{"compound": "Mn4IrPt3Sn4", "space_group": "P-43m", "method": "DFT-r2SCAN", "net spin moment [Bohr magnetons per atom]": 1.3}
{"compound": "rhombohedral Mg2PbMnO6", "space_group": "R3", "system": "Mg-site In (In_Mg) (site 1 of 2), on 1 of 8 sublattice sites", "method": "r2SCAN+rVV10", "remark": "doubtful: the moment doesn't fit the electron count, so bands are partly filled on this k-mesh", "net spin magnetic moment per cell [Bohr magnetons]": 12.33, "highest spin magnetic moment among all atomic sites [Bohr magnetons]": 2.755}
{"compound": "monoclinic Zr2S3Se", "space_group": "C2/m", "system": "isolated sheet, 1L nanosheet", "method": "HSE03", "ionisation energy [eV]": 6.6, "experiment": "ZrS1.5Se0.5 (alloy, P-3m1): ionisation energy = 6.74 eV ((001) face, photoemission threshold)"}
{"compound": "hexagonal YRh2Zn3", "space_group": "P6/mmm", "system": "Zn-site Al (Al_Zn), on 1 of 18 sublattice sites", "method": "r2SCAN+SOC", "remark": "doubtful: it includes the strain energy of another functional's geometry", "substitution energy [eV]": -0.7}
{"compound": "rhombohedral indium(I) sulfide", "space_group": "R-3m", "method": "DFT-HSE06", "density of electronic states g(E) within roughly 0.4 eV on either side of the Fermi level [states/eV per atom]": 0.287}
{"compound": "triclinic MnSnSe4", "space_group": "P-1", "method": "rVV10", "remark": "doubtful: it relaxed to a cell whose proportions differ from the given one's by over 8%", "bulk modulus [GPa]": 39}
{"compound": "rhombohedral Pd3S8", "space_group": "R-3", "method": "DFT-r2SCAN", "density of electronic states g(E) within roughly 0.4 eV on either side of the Fermi level [states/eV per atom]": 0.457}
{"compound": "tetragonal InGaB2N4", "space_group": "I-42m", "system": "neutral B vacancy defect (Vac_B), calculated in a cell of 32 atoms", "method": "DFT-HSE06", "calculated largest energy gap near the Fermi level [eV]": 2.058, "calculated energy gap between occupied and unoccupied states [eV]": 0.000}